Computed values

We ran DFT-r2SCAN on Ti2 W3 [Fmmm, orthorhombic] (ε_biax = -2.25% in the (010) plane, all other strains zero) and found that its theoretical band gap E_g is 0.00 eV.
As measured, LiNbO3 (R3c) has an optical gap of 3.81 eV (optical absorption). We ran HSE06@PBE on paraelectric LiNbO3 [R-3c, rhombohedral] and found that its theoretical band gap E_g is 4.54 eV.